First-principles data

Ir2AuSi2 (I4/mmm), (101) surface, 3.5 Å film by r2SCAN -> surface energy 1.8 J/m2
monoclinic AgZnGaSe3 (Cm), (010) surface, 10.0 Å thick by optB86b-vdW -> ionization energy 5.7 eV
orthorhombic Cd2GeAs4 (Pnma), Pd atom occupying a Cd lattice site, 1/8 substitution by PBEsol -> substitution energy 0.1 eV
orthorhombic Ir2Ni12CuAg (Cmmm) by MACE-MPA-0 (machine-learned potential) -> shear modulus (Hill average) 85.92 GPa, Young's modulus (Hill average) 226.3 GPa, highest zone-centre vibration of the computed cell 265.8 cm⁻¹, energy of mixing from IrNi6Cu and IrNi6Ag in the Fmmm structure 3.772 meV/atom, Poisson's ratio (Hill average) 0.317, longitudinal speed of sound in a polycrystal 5.409 km/s
rhombohedral RbAlC2O6 (R-3), Cd atom occupying an Al lattice site, 1/4 substitution by HSE06 -> calculated widest gap near the Fermi level 5.887 eV, calculated gap between filled and empty levels 0.189 eV, net spin moment of the cell 1 μB, largest spin moment on one atom 0.088 μB
tetragonal Ca4GeS5 (I4), (100) surface, 13.3 Å thick by HLE16 -> ionization energy 5.5 eV
bridgmanite (MgSiO3) (Pnma), H atom occupying an O lattice site (4-fold site), 1/24 substitution by HSE06 -> lattice constant a 4.934 Å, lattice constant b 6.952 Å, lattice constant c 4.762 Å, mean distance from the doped site to its 4 nearest neighbours 1.968 Å, change in volume per atom 1.040 %
monoclinic Ba2V3O9 (P21), Sr atom occupying a Ba lattice site (10-fold site), 1/4 substitution by r2SCAN -> net spin moment of the cell 2 μB, largest spin moment on one atom 0.767 μB
orthorhombic CaMg3O4 (Pmmm), neutral missing O atom (site 2 of 3), supercell of 32 atoms by HSE06 -> calculated widest gap near the Fermi level 3.558 eV, calculated gap between filled and empty levels 3.558 eV
monoclinic Cs2PaF7 (C2/c) by PBEsol -> energy of formation -3.5 eV/atom
rhombohedral Ca2ZrPbO6 (R3), neutral Pb self-interstitial, 40-atom simulation cell, with respect to the elemental phases by HSE06 -> defect formation energy 4.7 eV
tetragonal CoPtCu2 (I-4m2), (100) surface, 5.5 Å thick by PBEsol -> net moment 0.5 μB/atom
rhombohedral Zn7S4Se3 (R3), Br atom occupying a Se lattice site, 1/6 substitution by HSE06 (remark: doubtful: it includes the strain energy of another functional's geometry) -> substitution energy 2.1 eV
Mo2N (Pmmn) by r2SCAN -> lattice constant a 2.888 Å, lattice constant b 4.191 Å, lattice constant c 5.950 Å, density 9.495 g/cm³, mean distance to the nearest neighbour 2.117 Å, shortest distance between two atoms 2.112 Å; vs experimental value: Mo2N (fcc, Fm-3m): density 9.46 g/cm³
orthorhombic Pd2Ni (Immm), (010) surface, 9.2 Å thick by HISS -> density of states within about 0.2 eV of the Fermi level 0.299 states/eV per atom, spin polarisation near the Fermi level -28.93 %
GaAl3P2As2 (P3m1), (11-20) surface, 5.9 Å film by HISS -> calculated band gap 2.0 eV
tetragonal ScFeSi (P4/nmm), neutral missing Si atom, supercell of 24 atoms by PBEsol -> density of states within about 0.4 eV of the Fermi level 0.907 states/eV per atom, spin polarisation near the Fermi level -21.45 %, net spin moment of the cell 4.38 μB, largest spin moment on one atom 1.232 μB
rhombohedral Sb3Se2 (R-3m) by rVV10 -> density of states within about 0.4 eV of the Fermi level 0.570 states/eV per atom
rhombohedral KCuCl2 (R-3m), (10-10) surface, 9.8 Å thick by HISS -> ionization energy 5.9 eV
monoclinic NiNbO4 (C2/m), (001) surface, 6.1 Å thick by PBEsol -> surface energy 0.9 J/m2
trigonal Y3NiGa3Sn2 (P31m), neutral missing Sn atom, supercell of 27 atoms by r2SCAN -> mean outward shift of the defect site's first shell of neighbours -0.109 Å, largest shift of a host atom 0.140 Å
monoclinic CaPtAl4 (P21/m), Zn atom occupying an Al lattice site (4-fold site), 1/16 substitution by BLYP (remark: doubtful: it includes the strain energy of another functional's geometry) -> substitution energy 0.6 eV
cubic Li2O (Fm-3m) by HSE06 -> calculated band gap 6.7 eV; vs experimental value: optical gap 6.6 eV (optical absorption)
tetragonal Ti3CrRu4 (P4/mmm), (110) surface, 10.7 Å thick by r2SCAN -> calculated band gap 0.0 eV
tetragonal Ni9Si2Sb (P4/mmm), Co atom occupying a Ni lattice site (site 2 of 4), Co doping level: 11.1% by mBEEF -> density of states within about 0.4 eV of the Fermi level 0.666 states/eV per atom
hexagonal Ta2WN3 (P-6m2), neutral missing N atom (next to 6 Ta), 24-atom simulation cell, with respect to the elemental phases by r2SCAN+SOC (remark: doubtful: it includes the strain energy of another functional's geometry) -> defect formation energy 4.1 eV
tetragonal ZrTaC2 (P4/nmm), (001) surface, 9.1 Å thick by HSE06 (remark: doubtful: it includes the strain energy of another functional's geometry) -> surface energy 1.7 J/m2
tetragonal AuAgIn (I4mm), (110) surface, 12.6 Å thick by r2SCAN+SOC -> work function 4.5 eV
monoclinic GaSe (C2/m), two-dimensional (2D) nanosheet, 2L by rev-vdW-DF2 -> cleavage energy 0.3 J/m2
pyrite-type GeN2, Ta atom occupying a Ge lattice site, 1/8 substitution by LDA -> net spin moment of the cell 0.906 μB, largest spin moment on one atom 0.541 μB
monoclinic MgSn4Se5 (C2/m), Bi atom occupying a Sn lattice site (site 2 of 2), 1/12 substitution by PET-OMat-S (machine-learned potential) -> substitution energy 0.5 eV
monoclinic Cu2HgGeS2Se2 (C2), As atom occupying a Se lattice site, 1/8 substitution by HSE06 -> calculated widest gap near the Fermi level 0.555 eV, calculated gap between filled and empty levels 0.000 eV